DFT results

* CI4 (Cmc21): PBE0 calculated minimum direct band gap 3.298 eV
* Sn4Ta4TeSe3 (I4mm), -2% biaxial strain in the (001) plane: HSE06+D3(BJ) DOS within ~0.4 eV of E_F 0.487 states/eV per atom, half-trace of the in-plane stress tensor (compression negative) -0.986 GPa
* InGeP (R3m): PET-OMat-S (machine-learned potential) bulk modulus B_0 33 GPa
* YbCoIn2 intermetallic (Cmcm): MACE-MPA-0 (machine-learned potential) lowest optical phonon frequency at Γ (imaginary shown as negative) 62.22 cm^-1
* nickeline (NiAs): PBEsol DOS within ~0.2 eV of E_F 0.566 states/eV per atom, mean Fermi velocity ⟨v_F⟩ 5.467 10⁵ m/s
* La3Pd4Cd4 intermetallic (Immm): HSE06 calculated bandgap energy 0.00 eV
* Ag7Ga3 (C2/m): HSE06 formation energy per atom -0.01 eV per atom
* Hf3MnPd12 intermetallic (P4/mmm): r2SCAN magnetic moment 0.28 μB/atom
* Ni2AgSn6 intermetallic (C2/m), +1.5% biaxial strain parallel to (001), zero out-of-plane strain: PBEsol calculated bandgap energy 0.00 eV
* Ta6Te3S (Amm2), under an applied pressure of 4 GPa: r2SCAN+D3(BJ) cell parameter a 4.791 angstrom, unit-cell parameter b 4.800 angstrom, c-axis length 17.59 angstrom, calculated density 12.32 g/cm3, average nearest-neighbor distance ⟨d_NN⟩ 2.731 angstrom, distance from tantalum to the closest atom in its first coordination shell 2.562 angstrom
* InAl2P2As (P3m1), lattice parameters set to GaAl2P2As values: HSE06 calculated minimum direct band gap 1.676 eV, directionally averaged hole effective mass (harmonic mean) 0.316 m_0
* Mo4AgGeC2 (P-6m2): MS-B86bl volume per atom 13.6 A^3/atom
* calcium copper silicide (CaCu3Si2) (C2/m): SevenNet-0 (machine-learned potential) lowest optical phonon frequency at Γ (imaginary shown as negative) 65.07 cm^-1
* hafnium zirconium tin sulfide (HfZrSn2S8) (C2/m), -2.4% (001) biaxial strain: r2SCAN directionally averaged hole effective mass (harmonic mean) 0.663 m_0, energy relative to the unstrained structure 9.654 meV/atom, half-trace of the in-plane stress tensor (compression negative) -2.779 GPa
* molybdenum sulfide (Mo2S3) (P21/m): PBEsol (remark: doubtful: the average over energy may be far from the value at the Fermi level itself, and can even change the other way) DOS within ~0.2 eV of E_F 0.435 states/eV per atom
* C12H11Cl3CoN6 (P-1), under an applied pressure of 3 GPa: r2SCAN+D3(BJ) volume per atom 10.1 A^3/atom; vs expt.: C12H11Cl3CoN6 (P-1) at ambient pressure: volume = 11.87 Å³/atom (100 K, diffraction)
* MnSn2 intermetallic (I4/mcm), -1.2% (110) biaxial strain: PBEsol volume per atom 18.4 A^3/atom; vs expt.: unstrained MnSn2 (I4/mcm): volume = 19.94 Å³/atom (157 K, diffraction)
* RuAl2 (Fddd), +2.4% uniaxial strain along [010]: sX-LDA calculated bandgap energy 0.22 eV; vs expt.: unstrained RuAl2 (Fddd): band gap = 0.3 eV (polycrystal, 95% dense, Arrhenius fit of resistivity above 500 K)
* RhCo7 (Fm-3m): BEEF-vdW DOS within ~0.2 eV of E_F 1.223 states/eV per atom, spin polarization P close to the Fermi level -74.24 %, maximum local spin moment 1.808 μ_B
* Cs2UO4 (I4/mmm): r2SCAN+D3(BJ) calculated bandgap energy 2.06 eV
* rock-salt YN, +1.6% (110) biaxial strain: HSE06 calculated density 5.749 g/cm3, average nearest-neighbor distance ⟨d_NN⟩ 2.450 angstrom, distance from yttrium to the closest atom in its first coordination shell 2.450 angstrom, maximum distance from Y to its first-shell neighbors 2.478 angstrom, relative change in the (110) interplanar spacing -0.718 %; vs expt.: unstrained YN (cubic, Fm-3m): density = 5.9 g/cm³ (theoretical (fully dense) density)
* Bi2YS4Cl (C2/m): r2SCAN volume per atom 24.8 A^3/atom
* Ba3As2S8 (P-3m1): BLYP directionally averaged hole effective mass (harmonic mean) 0.762 m_0
* GeSe2 (P41212), +4.5% shear strain between [100] and [001]: TASK median optical transition energy 5.591 eV